Crystal & Symmetry & Theory & Remark & ω_max(Γ) [1/cm] & experiment \\
\hline
MoP & P-6m2 & GGA-PBEsol & without LO-TO splitting & 412 & highest zone-centre phonon 409 cm⁻¹ (single crystal, Raman at room temperature) \\